Calculated properties

Formula & Space group & System & experimental value & Method & Remark & Result \\
\hline
tetragonal ZnCuKTe$_{2}$(001) surface & I-4m2 & - & - & r²SCAN+rVV10 & - & surface energy 0.34 J/m² \\
Ca2Ag5Zn5 & Cmmm & neutral Zn vacancy & - & r²SCAN+rVV10 & - & change of the net moment by a vacancy 0.00 μB \\
Al17O21N3 & P1 & Ca on Al's site & - & r²SCAN, against HSE06's band edges & - & defect's acceptor level, above the valence-band top 2.24 eV; defect's deepest level, from the nearer band edge 2.24 eV; peak of the defect's emission 2.51 eV; defect's classical barrier to capture 1.40 eV \\
MnCo3Ge2 & P-3m1 & neutral Co vacancy, Co-rich & - & r2SCAN & - & formation energy 0.54 eV \\
monoclinic ordered In$_{0.5}$Ga$_{1.5}$O$_{3}$ & Cm & - & - & r2SCAN & - & density 6.10 g/cm³; energy above competing phases 23 meV/atom; cohesive energy 4.77 eV/atom \\
tetragonal ZnMn$_{7}$N$_{2}$ & P4/mmm & - & - & r2SCAN & - & magnetic moment 1.16 μB per atom \\
tetragonal BiBa$_{2}$F$_{2}$ & I4/mmm & - & - & r2SCAN & - & shear modulus 18 GPa; Young's modulus 46 GPa \\
orthorhombic Ti$_{2}$HfO$_{6}$ & Pbcn & - & - & HSE06 & - & theoretical band gap 4.85 eV \\
hexagonal ReCr$_{7}$N$_{16}$ & P-6m2 & - & - & r2SCAN & - & bulk modulus 300 GPa \\
cubic MgHo$_{2}$Te$_{4}$ & Fd-3m & - & - & r²SCAN+rVV10 & - & bulk modulus 46 GPa \\
InSnSb & P3m1 & (01-12) surface & - & r²SCAN+rVV10 & - & surface energy 0.57 J/m² \\
pyrite-type NiAs$_{2}$ & - & - & volume 16.01 Å³/atom (diffraction) & r2SCAN & - & volume 15.8 Å³ per atom \\
FeSi-type RhSi & - & - & density 8.5 g/cm³ (B20, X-ray density) & r2SCAN & - & density 8.48 g/cm³; energy above competing phases 39 meV/atom; cohesive energy 5.86 eV/atom; states at Fermi level 0.12 per eV per atom \\
Ba8Sr7Bi8ZnIn8O48 & P1 & - & - & B3LYP & - & volume 15.1 Å³ per atom \\
tetragonal Ni$_{2}$B & I4/mcm & - & band gap 0 eV (metallic, no gap) & r²SCAN+rVV10 & - & theoretical band gap 0.00 eV \\
tetragonal InTh$_{2}$(321) surface & I4/mcm & - & - & r²SCAN+rVV10 & - & surface energy 1.42 J/m² \\
tetragonal Ca$_{2}$Cs$_{3}$Cl$_{7}$ & I4/mmm & - & - & DD-r²SCANH with spin-orbit coupling & - & theoretical band gap 8.64 eV \\
monoclinic LiKSi$_{2}$O$_{5}$(101) surface & P2$_{1}$ & - & - & r²SCAN+rVV10 & - & semilocal ionisation energy 8.06 eV; semilocal electron affinity 2.50 eV \\
monoclinic Nb$_{2}$Ta$_{4}$C$_{5}$ & C2/m & fluorine at an interstitial site (F$_\text{i}$) & - & r2SCAN & - & binding energy of one added F atom 2.15 eV; volume that one added F atom takes up 7.1 Å³; change of the cell's net moment with one F atom added 0.00 μB \\
rorisite (CaClF) & P4/nmm & - & - & r2SCAN & - & formation energy -3.52 eV per atom \\
orthorhombic GaRh$_{5}$Hf$_{2}$(201) surface & Pbam & - & - & r2SCAN & - & adsorption energy of H2O by r2SCAN -0.96 eV; adsorption energy of NH3 by r2SCAN -1.25 eV; adsorption energy of H2O less that of NH3 by r2SCAN 0.286 eV \\
Ga2AlTe3 & C2/m & neutral Ga vacancy, Ga-rich & - & r2SCAN & - & formation energy 1.75 eV \\
2H-NbSe$_{2}$ & - & - & - & r²SCAN+rVV10 & the magnetic order is undecided & largest atomic moment 0.54 μB; magnetisation 0.15 T; size of the spin polarisation at Fermi level 55 %; lead of parallel spins over the best other order 2 meV per magnetic atom \\
trigonal Ga$_{2}$CoSe$_{4}$ & P-3m1 & scheme: MBD-FI, parts: layers & - & HSE06 without dispersion (on r²SCAN+rVV10's structures) & - & exfoliation energy in HSE06 without a dispersion term -3.0 meV/Å² \\
cubic Co$_{7}$Mn & Im-3m & - & - & r2SCAN & - & root-mean-square Fermi velocity 5.82 10⁵ m/s; plasma frequency along a 7.48 eV; plasma frequency along b 7.48 eV; plasma frequency along c 7.48 eV \\
HfMoN2 & P63/mmc & (10-12) surface & - & r2SCAN & - & work function 3.92 eV \\
orthorhombic NiScB$_{4}$ & Pbam & - & - & r2SCAN & - & shear modulus 156 GPa; Young's modulus 378 GPa \\
Ge1 K2 O4 Zn1 & Pca2₁, no. 29 & - & - & r2SCAN & - & electronic permittivity by r2SCAN 2.91 \\
delafossite GaCuO$_{2}$ & - & - & - & a search for surface states (r²SCAN+rVV10) & - & theoretical reach of empty surface states into the gap 0.04 eV; theoretical reach of filled surface states into the gap 0.16 eV; theoretical part of the gap that surface states fill 0.19 eV \\
hexagonal Cu$_{5}$Ca(20-21) surface & P6/mmm & - & - & r2SCAN & - & work function 3.61 eV \\
rhombohedral Cd$_{2}$PbI$_{6}$ & R-3 & - & - & r²SCAN+rVV10 & - & shear modulus 8 GPa; Young's modulus 21 GPa \\
tetragonal Fe$_{3}$P & I-4 & - & density 7.132 g/cm³ (X-ray) & r2SCAN & - & density 7.27 g/cm³; energy above competing phases -25 meV/atom; cohesive energy 4.61 eV/atom; states at Fermi level 0.50 per eV per atom \\